| Crystal | Space group | Functional | Result | experiment |
|---|---|---|---|---|
| triclinic KTlWO4 | P-1 | r2SCAN+rVV10 | density 6.39 g/cm³; energy above competing phases 1 meV/atom; cohesive energy 5.37 eV/atom | - |
| tetragonal Cu3In3Se4Br4 | P-4 | HSE | calculated band gap 1.45 eV | - |
| orthorhombic K2PtP2 | Cmcm | HSE | calculated least direct gap 2.34 eV | - |
| cubic Sn3SeS2 | P2_13 | DD-r2SCANH with spin-orbit coupling | excess of the least direct gap over the band gap by DD-r2SCANH 0.10 eV | - |
| orthorhombic NaNH2 | Fddd | r2SCAN+D3 | net moment 0.00 μB per atom | - |
| orthorhombic BaAg2SiS4 | I222 | DD-r2SCANH with spin-orbit coupling | calculated band gap 2.43 eV | BaAg2SiS4 (I-42m): band gap 2.32 eV (powder, diffuse reflectance) |
| TlSe-type InTe | - | r2SCAN+rVV10, for the best-conducting or the mean polarisation | photon energy at which transitions between bands give an ε2 of 1 for the best-conducting or the mean polarisation 1.10 eV | - |
| trigonal CsAsTeO6 | P312 | DD-r2SCANH with spin-orbit coupling | calculated band gap 6.71 eV | - |